Calculated properties

Crystal	Symmetry	Case	Theory	Remark	Result	expt.
Cu6Sn	No. 166	-	optB88-vdW	-	density of states within about 0.2 eV of the Fermi level 0.286 states/eV per atom	-
Al3Cu4Sn3	No. 156	-	MACE-MPA-0 (machine-learned potential)	-	formation energy -0.04 eV/atom	-
AsSSc2	No. 166	-	r²SCAN	-	theoretical band gap 0.00 eV	-
Ag2Bi2ZrO4Se2	I4/mmm	-	SCAN0	-	theoretical band gap 2.21 eV	-
Co3MnNi2Pt2	No. 115	external pressure of 4 GPa	r²SCAN	-	volume 12.1 Å³/atom	-
CGaV2	No. 194	[1-100] axis strained uniaxially by +0.5%	PET-MAD-S 1.6 (machine-learned potential)	-	energy relative to the unstrained cell 0.214 meV/atom; uniaxial stress, positive in tension 1.203 GPa	-
Ba2FeO6Sc	No. 123	magnetic configuration: parallel	r²SCAN	-	theoretical band gap 0.00 eV	-
RhSi2	No. 225	-	PET-MAD-S 1.6 (machine-learned potential)	without LO-TO splitting	highest zone-center phonon 286 cm-1	-
α-cristobalite GeO2	P41212	-	r²SCAN	-	hole mass (harmonic mean over directions) 2.671 m_e	-
Au4In	Imma	on the lattice of Pt4In	HSE03	-	theoretical band gap 0.00 eV	-
Ag2Ga2Y	No. 139	-	PET-OMAD-S (machine-learned potential)	-	formation energy -0.42 eV/atom	-
hexagonal Mn3Sn	No. 194	-	GGA-PBEsol	-	transverse speed of sound in a polycrystal 2.958 km/s; elastic Debye temperature 416.0 K	-
NiPtTa	No. 12	external pressure of 4.5 GPa	r²SCAN	-	lattice constant a 4.670 Å; lattice constant b 8.198 Å; lattice constant c 9.087 Å; density 16.60 g/cm³; mean distance to the nearest neighbour 2.571 Å; shortest distance from Ta to its first shell of neighbours 2.494 Å	-
NiFe	P42/mmc	started as P42/mmc	GGA-PBEsol	-	volume 10.8 Å³/atom	NiFe (P4/mmm): volume = 11.49 Å³/atom (diffraction)
AlBr6GaPb	No. 146	[11-20] axis strained uniaxially by +1%	r²SCAN+D3(BJ)	-	hole mass (harmonic mean over directions) 1.175 m_e; energy relative to the unstrained cell 0.103 meV/atom; uniaxial stress, positive in tension 0.142 GPa	-
AlAu2BaSn	No. 129	-	PET-MAD-S 1.6 (machine-learned potential)	-	formation energy -0.67 eV/atom	-